{"compound": "HgBaSe2", "space_group": "Pmc2_1, #26", "system": "lattice parameters and atomic positions from r2SCAN+rVV10", "method": "G₀W₀@PBE", "calculated energy band gap [eV]": 1.68, "lab value": "band gap 1.56 eV (optical diffuse reflectance spectroscopy)"}
{"compound": "InCsTe2", "space_group": "C2/c, #15", "method": "B3LYP", "calculated energy band gap [eV]": 2.32, "lab value": "InCsTe2 (I4/mcm): band gap 2.16 eV"}
{"compound": "RuIn3", "space_group": "P42/mnm", "system": "on the r2SCAN structure", "method": "DD-r2SCANH with spin-orbit coupling", "calculated energy band gap [eV]": 0.55}
{"compound": "brucite MgO2H2", "space_group": "P-3m1, #164", "method": "vdW-DF2", "calculated energy band gap [eV]": 4.07}